Simulation summary

With PBEsol, we obtain for the (100) surface of ScFeSi (P4/nmm) (7.8 Å film) a work function Φ of 4.11 eV.
Calculations on the (10-11) surface plane of Ni2Se3 (R-3c) (5.0 Å film) with HSE06 yield a DOS near EF (about ±0.2 eV) of 0.387 states/eV per atom.
With HSE06, we obtain for CaPb4Se4Te (I4/m) a ΔH_mix relative to CaPb4Te5 (I4/m) and CaPb4Se5 (I4/m) of 15.92 meV per atom.
With r2SCANh, we obtain for Mg2MnO3 (C2/m) a theoretical largest gap near EF of 3.800 eV, a theoretical energy of the lowest unoccupied state relative to the highest occupied state of 3.800 eV and a highest spin moment of any atom of 4.400 Bohr magnetons.
Calculations on C3GeSi4Sn2 (Cm) with LAK (remark: doubtful: it includes the strain energy of another functional's geometry) yield a ΔEf of 0.43 eV atom⁻¹.
With r2SCAN, we obtain for cubic SZn a vL (polycrystal) of 5.562 km s⁻¹, a polycrystalline transverse sound velocity of 2.969 km s⁻¹ and an elastic-constant Debye temperature TD of 367.2 K. Measurements on SZn (F-43m) find a longitudinal speed of sound of 5.36 km/s (sphalerite), a transverse speed of sound of 2.776 km/s (295 K, Voigt-Reuss-Hill average of measured elastic constants) and a Debye temperature of 339 K (calorimetric, low-temperature heat capacity).
Calculations on Rb-site Cs in F4Rb2V (I4/mmm) (1 in 8) with vdW-DF2 (remark: doubtful: it includes the strain energy of another functional's geometry) yield a substitution energy of 0.00 eV.
With WC, we obtain for SSe2Sr3 (Immm) a theoretical VBM–CBM gap of 2.32 eV.
With HSEsol, we obtain for ordered Sn0.5Si0.3Ge0.2 (Cm) a theoretical VBM–CBM gap of 0.00 eV.
Calculations on S-site O (site 4 of 5) in ordered MoReS2.5Te1.5 (Pm) (1 in 10) with HSE06 (remark: doubtful: it includes the strain energy of another functional's geometry) yield a substitution energy of -0.59 eV.
With PBEsol, we obtain for CoO5SrTe (C2/c) (remark: without LO-TO splitting) a highest optical phonon frequency at Γ of 620 cm-1.
Calculations on Au-site Sb in Au2Nb (P6/mmm) (1 in 18) with r2SCAN+rVV10 yield a DOS near EF (about ±0.4 eV) of 0.587 states/eV per atom.